DFT results

O1 Pt1 Sc2 Zr1 [P4/mmm, #123]; DFT (r2SCAN) (remark: metallic, and in good metals electrons carry most of the heat); bulk over shear modulus: 2.19; longitudinal sound speed: 5.57 km/s; transverse sound speed: 2.97 km/s; mean sound speed: 3.31 km/s; Debye temperature: 389 K; minimum lattice thermal conductivity: 1.0 W/(m K)
Ge2 La3 Pt4 [C2/m, #12]; DFT (r2SCAN); bulk modulus: 107 GPa
Au3 Mg3 Zn2 [Immm, #71]; DFT (r2SCAN); shear modulus: 19.4 GPa; Young's modulus: 54.2 GPa; Poisson ratio: 0.40; density: 9.79 g/cm³; hydrostatic bulk modulus: 85.8 GPa; universal anisotropy index: 26
ScTi3Sb2 [I4mm]; DFT (r2SCAN); net moment: 0.2 μB per atom
Ba2 N3 Nb1 [Cmce, #64]; DFT (r2SCAN); hole mass (along a): 0.68 m_e; hole mass (along c): 3.0 m_e; hole mass (along b): 10 m_e
Mg1 Ni3 Sc2 [P4/mmm, #123]; DFT (r2SCAN); volume: 15 Å³ per atom
Br2 C1 La2 [R3̄m, #166]; r2SCAN+rVV10; nearest neighbours (La–C): 2.75 Å; nearest neighbours (La–Br): 3.06 Å
As2 Fr2 In2 O1 [C2/m, #12]; r2SCAN + SOC; valence spin splitting: 0.00 meV; valence spin splitting coefficient α: 0.00 eV Å; conduction spin splitting: 0.00 meV; conduction spin splitting coefficient α: 0.00 eV Å
Pt3 Ta5 [Cmmm, #65]; DFT (r2SCAN); states at the Fermi level per eV per atom of its element (Ta 5d): 0.87; states at the Fermi level per eV per atom of its element (Pt 5d): 0.29
Ge2 Ir1 Yb2 [C2/m, #12]; DFT (r2SCAN); shear modulus: 45.5 GPa; Young's modulus: 116 GPa; Poisson ratio: 0.28; density: 11 g/cm³; hydrostatic bulk modulus: 86.1 GPa; universal anisotropy index: 0.35
Sr2CaLaTe4 [P2/m]; r2SCAN+rVV10; states at the Fermi level: 0.30 per eV per atom
α-quartz SiO2 [P3221]; GW (G₀W₀@r2SCAN); computed least direct gap: 10.06 eV; quasiparticle weight at valence top: 0.82; quasiparticle weight at conduction bottom: 0.88 [expt.: SiO2 (P42/mnm): optical gap = 8.75 eV (single crystal, 290 K, optical absorption threshold)]
Br2 Cu1 Fe1 I2 [P1, #1]; r2SCAN+U+rVV10; energy above hull: 108 meV/atom; density: 4.67 g/cm³; formation energy with spin-orbit coupling: -0.389 eV/atom
Li2Th(AsO4)2 [P21/c]; DFT (r2SCAN); elastic constant (C44): 38.3 GPa; elastic constant (C55): 31.6 GPa; elastic constant (C66): 40.9 GPa; elastic constant (C15): -17.1 GPa; elastic constant (C25): 2.5 GPa; elastic constant (C35): -11.9 GPa
Hf1 N1 Sc2 Zn1 [P4/mmm, #123]; DFT (r2SCAN); computed band gap: 0.0 eV
Cs2 Pu1 S4 Th1 [P2/m, #10]; r2SCAN+rVV10; electrons per atom (filled shells, Cs 5p): 5.9; band centre from the Fermi level (filled shells, Cs 5p): -10.44 eV; electrons per atom (filled shells, Th 6d): 2.3; electrons per atom (filled shells, Th 5f): 0.6; band centre from the Fermi level (filled shells, Th 5f): -3.48 eV; electrons per atom (filled shells, Pu 6d): 1.8
Cu1 Ru1 Sn4 [I4/mcm, #140]; DFT (r2SCAN); volume: 20 Å³ per atom
Ga4 Ru5 Zr1 [P4/mmm, #123]; DFT (r2SCAN); elastic constant (C11): 338 GPa; elastic constant (C12): 143 GPa; elastic constant (C13): 153 GPa; elastic constant (C33): 353 GPa; elastic constant (C44): 92.1 GPa; elastic constant (C66): 105 GPa
BaAu2F8 [I-4]; r2SCAN shifted to the HSE06 gap; refractive index at long wavelengths: 1.65; electronic permittivity: 2.71; refractive index at 589 nm: 1.67; birefringence at long wavelengths: 0.124; birefringence at 589 nm: 0.134; Abbe number: 43
Cu2 Ir1 Y2 [C2/c, #15]; DFT (r2SCAN); mean Bader basin volume (Y): 15.8 Å³; mean Bader basin volume (Ir): 28.4 Å³; mean Bader basin volume (Cu): 18.0 Å³
N1 Nb3 P1 [Cmcm, #63]; DFT (r2SCAN); states at the Fermi level per eV per atom of its element (Nb 4d): 0.58; states at the Fermi level per eV per atom of its element (P 3p): 0.13; states at the Fermi level per eV per atom of its element (N 2p): 0.082
TiCu2P2 [P-3m1]; DFT (r2SCAN) (remark: metallic, and in good metals electrons carry most of the heat); electronic thermal conductivity by Wiedemann Franz at 300 K: 25 W/(m K); bulk over shear modulus: 2.03; longitudinal sound speed: 6.46 km/s; transverse sound speed: 3.52 km/s; mean sound speed: 3.93 km/s; Debye temperature: 483 K; minimum lattice thermal conductivity: 1.3 W/(m K)
Hf1 Ni2 Sc3 [Pmc2₁, #26]; DFT (r2SCAN); reflectance (450 nm): 44 %; reflectance (550 nm): 49 %; reflectance (633 nm): 50 %; reflectance (650 nm): 50 %
Cu3 La1 O7 Sr2 [Pmmm, #47]; DFT (r2SCAN); resistivity times mean free path along worst axis: 328 ×10⁻¹⁶ Ω m²